Simulation summary

Formula & Space group & System & Theory & Remark & Result & lab value \\
\hline
cubic Mg$_2$Si & - & - & GGA-PBE & - & electronic permittivity 15.4 & electronic permittivity = 13.3 (300 K, quoted from Madelung's handbook) \\
spinel ZnCr$_2$S$_4$ & Fd-3m, #227 & - & PBE0 & - & energy of formation -1.1 eV/atom & - \\
orthorhombic CsPbBr$_3$ & Pnma, #62 & - & revTPSS & - & bulk modulus 17 GPa & bulk modulus = 15.5 GPa \\
orthorhombic Ga$_2$SnGeS$_6$ & Fdd2, #43 & - & revPBE+D3 & D3 may have made this false; it relaxed far from the starting structure & lattice constant a 7.163 Å; lattice constant b 44.973 Å; lattice constant c 11.434 Å & a = 7.229, b = 45.366, c = 11.607 Å (298 K, diffraction, on the paper's own axes) \\
anatase TiO$_2$ & I4$_1$/amd, #141 & - & revTPSS & without LO-TO splitting & top optical phonon 617 cm-1 & highest zone-centre phonon = 639 cm⁻¹ (anatase, powder, Raman) \\
α-GdC$_2$ & - & - & HSE06+D3 & - & spin moment of Gd 6.95 μB & - \\
calcite-type FeBO$_3$ & - & - & PBE+D3 & D3 may have made this false; the highest polar mode's & TO phonon at Γ 1159 cm⁻¹ & - \\
stibnite (Sb$_2$S$_3$) & - & - & PET-MAD (a learned potential that was trained on r2SCAN), at its own relaxed structure and not DFT's & - & volume 26 Å³/atom & volume = 24.22 Å³/atom (128 K, diffraction) \\
calcite-type VBO$_3$ & - & geometry: r2SCAN+U & r2SCAN+U with independent particles and HSE06's gap, where absorption reaches 1 per μm & by direct transitions alone, 0.32 eV above the indirect gap & computed optical gap 3.14 eV & - \\
villiaumite (NaF) & - & - & r2SCAN meta-GGA & - & elastic constant C33 119 GPa; elastic constant C44 28.9 GPa; elastic constant C66 28.9 GPa & C44 = 28.1 GPa (295 K) \\
RbTbSe2 & R-3m & - & HSE06+D3 & - & energy of formation -2.0 eV/atom & - \\
B2 ErAu & - & - & optB86b-vdW & - & energy of formation -0.9 eV/atom & - \\
rock-salt SrTe & Fm-3m & - & r2SCAN-L & - & lattice constant a 6.676 Å & a = 6.66 Å (NaCl type, 298 K) \\
PbHfO3 & Pbam & - & GGA-PBEsol & - & computed band gap 2.6 eV & band gap = 3.4 eV (perovskite, optical measurement) \\
vacancy-ordered layered perovskite Cs$_3$Bi$_2$Br$_9$ & - & - & r2SCAN+D3 & - & computed least direct gap 2.83 eV & band gap = 2.54 eV (undoped) \\
monoclinic KEuGeS$_4$ & P2$_1$, #4 & - & r2SCAN+rVV10 & the same as without the splitting, since it is a metal in r²SCAN+rVV10 & highest phonon at Γ with LO-TO splitting 408 cm⁻¹ & - \\